1. fluorite-type CrH2: DFT-PBE (remark: not the ground state; doubtful) magnetization M 0.33 μ_B/atom
2. BaSrZr2O6 in P4/mmm, no. 123, biaxially strained by +1% in the (001) plane: PET-MAD-S 1.6 (machine-learned potential) volume per atom 14.8 Å³ per atom
3. Ga2Al3 in C2/m, -3.6% biaxial strain in the (001) plane: DFT-PBE lattice parameter along the a axis 9.155 Å, length of lattice vector b 2.839 Å, unit-cell edge length c 7.243 Å, D_calc 4.316 g/cc, average nearest-neighbor distance ⟨d_NN⟩ 2.763 Å, shortest Ga nearest-neighbour distance 2.757 Å
4. CoCu in Cmmm, at 5 GPa: vdW-DF-cx magnetization M 0.78 μ_B/atom
5. GaSc3O6 in R-3, no. 148: DFT-PBE D_calc 4.175 g/cc, average nearest-neighbor distance ⟨d_NN⟩ 2.049 Å, lattice parameter along the a axis 5.296 Å, unit-cell edge length c 14.77 Å, mean distance between the scandium site and the 6 closest atoms 2.144 Å
6. Cd2ZnSeTe2 in Imm2: DFT (LDA) lowest optical-branch frequency at the BZ center (negative for an imaginary mode) 34.52 cm-1
7. K2PtBr4 in P4/mmm, no. 123, biaxially strained by +2.4% in the (001) plane: PET-OMat-S (machine-learned potential) lowest optical-branch frequency at the BZ center (negative for an imaginary mode) 38.14 cm-1
8. Cd3Hg3Zn2Se8 in Cmm2, no. 35, +2.4% biaxial (001) strain at constant perpendicular cell length: PET-OMat-S (machine-learned potential) energy relative to the unstrained structure 9.485 meV/atom, direction-averaged in-plane stress σ_ip (positive for tension) 2.104 GPa
9. CdZrCSe in P3m1, no. 156: DFT (LDA) volume per atom 21.3 Å³ per atom
10. AlGaB2N4 in Amm2, no. 38, ε_[001] = +2%, uniaxial: DFT (LDA) CBM effective mass 0.49 mₑ
11. Ga2B4N3P3 in Amm2: HSE06@PBE calculated band gap E_g 1.30 eV
12. WTi4C5 in R-3m, no. 166, biaxially strained by -0.75% in the (0001) plane: PET-OMat-S (machine-learned potential) energy relative to the unstrained structure 1.957 meV/atom, direction-averaged in-plane stress σ_ip (positive for tension) -4.140 GPa
13. O3-NaCoO2 in R-3m: GW (G₀W₀@PBE) calculated direct band gap 2.000 eV
14. AgCu11Al4 in P-4m2, no. 115, biaxially strained by +0.5% in the (001) plane: EAM (force field) (remark: doubtful: it relaxed to a cell whose proportions differ from the given one's by over 8%) volume per atom 13.7 Å³ per atom
15. NbTe2, two-dimensional (2D) nanosheet: DFT-PBEsol average nearest-neighbor distance ⟨d_NN⟩ 2.786 Å, geometric thickness (center to center of the outermost atoms) 3.690 Å, lattice parameter along the a axis 3.615 Å, mean distance between the niobium site and the 6 closest atoms 2.786 Å
16. Ba2HfZrO6 in P4/mmm, no. 123: DFT-PBEsol lattice parameter along the a axis 4.172 Å, unit-cell edge length c 8.347 Å, D_calc 7.319 g/cc, average nearest-neighbor distance ⟨d_NN⟩ 2.254 Å
17. GaCu2Zn in P4/mmm: DFT-PBE formation energy -0.06 eV atom⁻¹
18. SOD-MgO, biaxially strained by -2% in the (001) plane: rigid-ion Morse (force field) volume per atom 14.6 Å³ per atom; vs experiment: unstrained MgO (Fm-3m): volume = 9.34 Å³/atom (diffraction)
19. lonsdaleite (C), biaxially strained by -1.5% in the (10-10) plane: non-SCC DFTB (tight binding) energy relative to the unstrained structure 11.27 meV/atom, direction-averaged in-plane stress σ_ip (positive for tension) -21.89 GPa
20. Au2CuSn3 in C2/m, no. 12, biaxially strained by +0.5% in the (001) plane: PET-MAD-S 1.6 (machine-learned potential) volume per atom 21.6 Å³ per atom
21. hexagonal close-packed Sn: DFT (LDA) volume per atom 26.1 Å³ per atom; vs experiment: Sn (I41/amd): volume = 27.05 Å³/atom (diffraction)
22. CdGeNP in P3m1, no. 156, keeping the CdGeNAs lattice: DFT-PBE average nearest-neighbor distance ⟨d_NN⟩ 2.112 Å, mean distance between the phosphorus site and the 4 closest atoms 2.531 Å
23. Pb2Si3Ge5 in R3m: DFT-PBE formation energy 0.21 eV atom⁻¹
24. LaZn5 in P6/mmm, no. 191: DFT-PBE density of states within about 0.2 eV of the Fermi energy 0.379 states/eV per atom
25. WSeTe, two-dimensional (2D) nanosheet, biaxial in-plane strain ε = +1.5%: DFT-HSE06 (remark: doubtful) ionization energy 4.98 eV
26. rock-salt BaO in Fm-3m: GW (G₀W₀@PBE) calculated direct band gap 3.178 eV; vs experiment: smallest direct gap = 3.98 eV (NaCl type, single crystal, 2 K, direct gap at X point)
27. PbSrHf2O6 in Pmm2: DFT-PBEsol (remark: doubtful: it includes the strain energy of another functional's geometry) formation energy -3.10 eV atom⁻¹
28. AlB3N4 in Pmm2, no. 25: DFT (LDA) (remark: doubtful: it includes the strain energy of another functional's geometry) formation energy -1.14 eV atom⁻¹
29. SmAsO4 in I41/a, no. 88: DFT-PBEsol volume per atom 12.2 Å³ per atom
30. TiPt2NiSi4 in Pm, no. 6: DFT-r2SCAN (remark: doubtful: it includes the strain energy of another functional's geometry) formation energy -0.54 eV atom⁻¹
31. ZrSSe in P3m1, no. 156: MACE-MPA-0+D3(BJ) (machine-learned potential) elastic constant C44 7.92 GPa
32. GaVTe4 in P2/m, -1% uniaxial strain along [001]: PBE+D3(BJ) longest V bond length in the first coordination shell 2.711 Å